Calculated properties

Li3Au2In3 (R3m) by a learned potential, Reuss's bound at 300 K, on a structure that the potential relaxed and DFT didn't => Reuss bulk modulus at room temperature from a machine-learning interatomic potential 62.9 GPa
GaAl2N3 (Cmc21) by a learned potential, Reuss's bound at 300 K, on a structure that the potential relaxed and DFT didn't => Reuss bulk modulus at room temperature from a machine-learning interatomic potential 201.0 GPa
BaCu2O2 (I41/amd) by a learned potential, Reuss's bound at 300 K, on a structure that the potential relaxed and DFT didn't => Reuss bulk modulus at room temperature from a machine-learning interatomic potential 69.9 GPa
AsTe (Fm-3m) by a learned potential, Reuss's bound at 300 K, on a structure that the potential relaxed and DFT didn't => Reuss bulk modulus at room temperature from a machine-learning interatomic potential 65.8 GPa
Cd2SnSiP4 (I-4) by a learned potential, Reuss's bound at 300 K, on a structure that the potential relaxed and DFT didn't => Reuss bulk modulus at room temperature from a machine-learning interatomic potential 76.5 GPa
chalcopyrite-type zinc silicon phosphide by a learned potential, Reuss's bound at 300 K, on a structure that the potential relaxed and DFT didn't => Reuss bulk modulus at room temperature from a machine-learning interatomic potential 93.2 GPa [observed: bulk modulus 97.5 GPa (powder)]
zincblende aluminum antimonide by a learned potential, Reuss's bound at 300 K, on a structure that the potential relaxed and DFT didn't => Reuss bulk modulus at room temperature from a machine-learning interatomic potential 58.1 GPa [observed: bulk modulus 58.2 GPa]
ilmenite-type magnesium metagermanate by a learned potential, Reuss's bound at 300 K, on a structure that the potential relaxed and DFT didn't => Reuss bulk modulus at room temperature from a machine-learning interatomic potential 184.3 GPa [observed: bulk modulus 187 GPa (ilmenite structure, isothermal, pressure derivative assumed 4, static compression)]
Be2TeSe (I-42d) by a learned potential, Reuss's bound at 300 K, on a structure that the potential relaxed and DFT didn't => Reuss bulk modulus at room temperature from a machine-learning interatomic potential 71.6 GPa
MgZnTi2O6 (R3) by a learned potential, Reuss's bound at 300 K, on a structure that the potential relaxed and DFT didn't => Reuss bulk modulus at room temperature from a machine-learning interatomic potential 178.5 GPa
Fe13Ge2 (C2/m) by a learned potential, Reuss's bound at 300 K, on a structure that the potential relaxed and DFT didn't => Reuss bulk modulus at room temperature from a machine-learning interatomic potential 162.0 GPa
zincblende gallium phosphide (F-43m) by a learned potential, Reuss's bound at 300 K, on a structure that the potential relaxed and DFT didn't => Reuss bulk modulus at room temperature from a machine-learning interatomic potential 89.1 GPa [observed: bulk modulus 88 GPa (293 K)]
AgZn2GaSe4 (I-42m) by a learned potential, Reuss's bound at 300 K, on a structure that the potential relaxed and DFT didn't => Reuss bulk modulus at room temperature from a machine-learning interatomic potential 64.4 GPa
ZnB4O7 (Cmcm) by a learned potential, Reuss's bound at 300 K, on a structure that the potential relaxed and DFT didn't => Reuss bulk modulus at room temperature from a machine-learning interatomic potential 234.1 GPa